Calculated properties

BaCu₂O₂ [I4₁/amd] / r²SCAN / atomic volume 16.5 Å³ per atom [experiment: volume 16.48 Å³/atom (diffraction)]
TiFe₃Al₂ [P4/mmm] / GGA-PBEsol / atomic volume 11.8 Å³ per atom
CrMo [Fd-3m] / OFR2 / atomic volume 13.4 Å³ per atom
Cd4SbAsI2 [I-4] / HSE / atomic volume 36.5 Å³ per atom
TaWMoP₃ [R3] / HSE / atomic volume 14.6 Å³ per atom
CdLa₂SiO₆ [R-3] / HSE / atomic volume 12.3 Å³ per atom
SrCaSc₄O₈ [F-43m], +1.5% biaxial strain in the (110) plane / HSE / atomic volume 13.9 Å³ per atom
POFCl2 [P21/c], at 8 GPa / HSE06+D3(BJ) / atomic volume 15.6 Å³ per atom
Ru [Cmcm] / optB86b-vdW / atomic volume 13.5 Å³ per atom [experiment: Ru (P63/mmc): volume 13.57 Å³/atom (diffraction)]
Ba₂SrCa₇Cd₂ [I4mm] / PET-OMat-S (machine-learned potential) / atomic volume 41.9 Å³ per atom
Sc₃CoIn₂ [P4/mmm] / r²SCAN / atomic volume 20.1 Å³ per atom
MoRuP [P-62m] / GGA-PBEsol / atomic volume 13.3 Å³ per atom
Ga₃Al₂P₂Sb₃ [R3m], +0.5% biaxial strain in the (0001) plane / GGA-PBEsol / atomic volume 25.3 Å³ per atom
Ca₂Co₄B₄ON [Cmmm], +2.4% uniaxial strain along [100] / CHGNet 0.3.0 (machine-learned potential) / atomic volume 10.7 Å³ per atom
CdBiO₂Cl [P2₁/m] / r2SCAN+D4 / atomic volume 18.7 Å³ per atom [experiment: volume 18.65 Å³/atom (293 K, diffraction)]
gray tin (elemental tin), +3% biaxial strain in the (001) plane / GFN1-xTB (tight binding) / atomic volume 35.0 Å³ per atom [experiment: unstrained Sn (Fd-3m): volume 34.19 Å³/atom (diffraction)]